Calculated properties

With PBE, we obtain for ScNi4Pd [F-43m, no. 216] a ρ of 8.22 g/cc, a decomposition energy (negative if stable) of -4 meV atom⁻¹, an E_coh of 4.87 eV/atom and a Fermi-level density of states of 1.19 per eV per atom.
With HSE06, we obtain for Ca2CdF6 [Immm, no. 71] a calculated lowest direct bandgap of 7.28 eV.
Calculations on Tl4UO5 [I4/m, no. 87] with HSE06 yield a calculated band gap of 2.48 eV.
Calculations on the (110) surface of ScRu2Sb [Fm-3m] with r2SCAN+rVV10 yield a work function φ of 4.11 eV.
Calculations on K3WP3 [Pnma, no. 62] with r2SCAN+rVV10 yield a volume per atom of 29.1 A^3/atom.
Calculations on Hf6Ti5N12 [R-3m, no. 166] with r2SCAN yield a calculated band gap of 0.00 eV.
Calculations on ThCu4Al8 [I4/mmm] with r2SCAN yield a volume per atom of 15.4 A^3/atom.
Calculations on KBa3SbO6 [R-3c, no. 167] with r2SCAN+U, scaled to measurement yield an E(²E) of Mn⁴⁺ from r2SCAN+U of 1.88 eV.
Calculations on a hole polaron in corundum In2O3 strained by −1.5% and 0% with HSE with exact exchange tuned to Koopmans' condition for each design yield a self-trapping energy EST of 0.372 eV, a migration barrier of 0.153 eV, an optical depth (E_opt) of 1.54 eV and a remaining energy (after removal of the hole) of 0.000 eV.
With r2SCAN, we obtain for NaCuSe [P6_3/mmc, no. 194] a net magnetic moment μ of 0.00 μB/atom.
Calculations on LaRu3B2 [P6/mmm, no. 191] with PBEsol yield a ρ of 9.65 g/cc and a Fermi-level density of states of 0.62 per eV per atom.
Calculations on rhombohedral BiI3 with DD-r2SCANH with spin-orbit coupling yield a calculated band gap of 2.10 eV. Measurements on it find a band gap of 1.73 eV.
Calculations on Rb3TaS4 [I-43m, no. 217] with r2SCAN+rVV10 yield a net magnetic moment μ of 0.00 μB/atom.
Calculations on cubic TlI with r2SCAN+rVV10 yield a ρ of 7.50 g/cc, a decomposition energy (negative if stable) of 9 meV atom⁻¹ and an E_coh of 2.62 eV/atom. Experimentally, TlI (Pm-3m) has a density of 7.37 g/cm³ (high-temperature cubic, powder, 293 K, X-ray density, X-ray diffraction) and a cohesive energy of 98.9 kcal/mol (CsCl type).
With rev-vdW-DF2, we obtain for YTeBr [Pmmn] a calculated band gap of 1.21 eV.
With r2SCAN, we obtain for Tb2Ni3Ir [R-3m, no. 166] an enthalpy of formation of -0.57 eV/atom.
Calculations on cubic antiperovskite Ca3SiO(110) with r2SCAN yield an E_surf of 0.88 J m-2.
Calculations on LaB6 [Pm-3m, no. 221] (pH: 7) with a Pourbaix diagram (r2SCAN, with tabulated energies of ions and oxides) yield a thermodynamic driving force for aqueous decomposition at pH 7 and a potential of 0 V of 2.85 eV/atom, a proportion of atoms other than O and H forming aqueous or gaseous species at 0 V and pH 7 of 100 % and a volume of oxygen-bearing solid decomposition products relative to the original volume at 0 V and pH 7 of 0.0.
Calculations on the H3CO–Si(O)(O)–Si–SH surface dimer under −1% strain with r2SCAN ΔSCF with a full core hole yield a Si 2p CLS (left atom) of 2.58 eV and a right-atom Si 2p BE shift of 0.78 eV.
Calculations on Zr2Bi2N [P-3m1, no. 164] with a learned potential, which relaxed it where DFT didn't yield an average atomic volume at the MLIP-relaxed geometry of 21.45 A^3/atom, a MLIP formation energy of the MLIP-relaxed structure of -0.921 eV/atom and a distance to the convex hull for the structure optimised solely with a machine-learnt potential of 64 meV atom⁻¹.
With vdW-DF3-opt2, we obtain for TiP2S6 [Fdd2] a net magnetic moment μ of 0.00 μB/atom.
With PBE, we obtain for CsNbRh5As2(001) [P4/mmm, no. 123] a work function φ of 1.17 eV.
Calculations on InF3 [R-3c, no. 167] with r2SCAN+rVV10 yield an enthalpy of formation of -2.83 eV/atom. In the lab, it shows a formation enthalpy of -1189 kJ/mol.
With r2SCAN+rVV10, we obtain for TlSbTe2 [R-3m, no. 166] an enthalpy of formation of -0.24 eV/atom.
Calculations on Mg2AlTeI5 [Cm] with r2SCAN+rVV10 yield a volume per atom of 39.9 A^3/atom.
With RPBE against the same mixture, we obtain for BaAl4 [I4/mmm, no. 139] (compare: mixture) a RPBE energy relative to the mixture of competing phases of -101 meV atom⁻¹.
With r2SCAN, we obtain for cubic Laves phase LaRu2 an enthalpy of formation of -0.10 eV/atom.
With VASP (r2SCAN), we obtain for Si with 5.7×10¹⁴ cm⁻³ As at +0.08% strain a binding energy of 38.1 meV, an RMS radius of 2.83 nm and a freeze-out temperature Tf of 61.4 K.
Calculations on TiN/HfO2 (2.5 nm)/SiO2 (0.5 nm) with 2 N in the oxygen plane and 2 Sc in the contact plane with PBEsol interface line-up with HSE06 oxide band edges yield a gate effective work function of 3.87 eV.
Calculations on AlSb:Mg ([Mg] = 10^19.5 cm⁻³, growth temperature 900 °C, anion share 1) with our DFT code (r2SCAN) yield a log10 of the p-type carrier density in 1/cm³ of 19.50, a decimal logarithm of the compensation charge density in cm⁻³ of 17.18 and a supersaturation Δμ of -0.319 eV.
Calculations on NbPtGe [Pnma, no. 62] with r2SCAN yield a calculated band gap of 0.00 eV. As measured, it has a band gap of 0 eV (metallic, no gap).
Calculations on the (0001) surface of CsSb4O6Cl [P6/mmm] with r2SCAN+rVV10 yield an E_surf of 0.13 J m-2.